Computed values

Experimentally, LaZn5 (P6/mmm) has a formation enthalpy of -188.4 kJ/mol (powder, 298 K, solution calorimetry in liquid tin). At the r²SCAN level, LaZn5 in P6/mmm shows an enthalpy of formation of -0.34 eV/atom.
According to PET-MAD-S 1.6 (machine-learned potential), Cd2ZnS2Se in #119 has a cell volume per atom of 24.3 Å³ per atom.
According to PBEsol, RbW in #221 has a theoretical density of 9.498 g/cm³, an average nearest-neighbor distance of 3.127 angstrom, an average distance from Rb to its 8 nearest neighbors of 3.127 angstrom and an average distance from W to its 8 nearest neighbors of 3.127 angstrom.
As measured, BaCu2S2 (α, Pnma) has a band gap of 2.3 eV. According to PBEsol, β-BaCu2S2 has a calculated E_g (direct) of 0.332 eV.